orthorhombic perovskite calcium titanate by HSE06 => calculated widest DOS gap near the Fermi level EF 3.941 eV, calculated electronic gap between occupied and empty levels 3.941 eV; vs experimental value: band gap 3.5 eV (approximate value)
Mg2Mo3O8 in P63mc, Sn substituting for Mg (6-fold site), 1 in 4 by revTPSS (remark: doubtful: a label or description may not fit the structure that was computed) => calculated widest DOS gap near the Fermi level EF 0.522 eV, calculated electronic gap between occupied and empty levels 0.000 eV
orthorhombic AlCrZnS₄ in Imma, No. 74, neutral sulfur monovacancy (next to 1 Al, 2 Cr and 1 Zn), 28-atom supercell by r²SCAN => calculated widest DOS gap near the Fermi level EF 0.947 eV, calculated electronic gap between occupied and empty levels 0.947 eV
Cs2TeCl4I2 in I4/mmm, neutral Te vacancy, 36-atom cell by DD-r2SCANH => calculated widest DOS gap near the Fermi level EF 2.735 eV, calculated electronic gap between occupied and empty levels 2.735 eV, net magnetic moment of the simulation cell (spin only) 4 μB, largest local spin magnetic moment μ_spin 0.799 μB
cubic InScFr₂Br₆ in Fm3̄m, No. 225 by PBEsol => calculated widest DOS gap near the Fermi level EF 2.084 eV, calculated electronic gap between occupied and empty levels 2.084 eV
orthorhombic Al₆PAs₅ in C222, No. 21 by HSE06 => calculated widest DOS gap near the Fermi level EF 2.027 eV, calculated electronic gap between occupied and empty levels 2.027 eV
CaScCuS2Te in Cmcm by HSE06 => calculated widest DOS gap near the Fermi level EF 0.849 eV, calculated electronic gap between occupied and empty levels 0.849 eV
skippenite (Bi2Se2Te) in R-3m, Cd substituting for Bi, 1 in 14 by HSE06+D3(BJ) (remark: doubtful: the k-mesh, or the interpolation on it, may be too coarse) => calculated widest DOS gap near the Fermi level EF 1.302 eV; vs experimental value: undoped Bi2Se2Te (alloy, R-3m): band gap 0.25 eV (ARPES at 10-80 K)
monoclinic TiHf₂SSe₅ in Cm, No. 8, phosphorus at the selenium position (site 5 of 5), on 1 of 15 sublattice sites by HSE06+D3(BJ) => calculated widest DOS gap near the Fermi level EF 0.720 eV, calculated electronic gap between occupied and empty levels 0.000 eV
orthorhombic Cu₂AgPS₄ in Pmn2₁, No. 31, selenium at the sulfur position (site 1 of 3), on 1 of 16 sublattice sites by B1WC => calculated widest DOS gap near the Fermi level EF 2.206 eV, calculated electronic gap between occupied and empty levels 2.206 eV
hexagonal Ta₂SrBa₃O₉ in P6₃/m, No. 176, neutral barium monovacancy (6-fold site), 30-atom supercell by HSE06 => calculated widest DOS gap near the Fermi level EF 4.250 eV, calculated electronic gap between occupied and empty levels 0.000 eV, largest local spin magnetic moment μ_spin 0.375 μB
ZrNH in F-43m, neutral H vacancy, 48-atom cell by HSE06 => calculated widest DOS gap near the Fermi level EF 2.494 eV, calculated electronic gap between occupied and empty levels 0.000 eV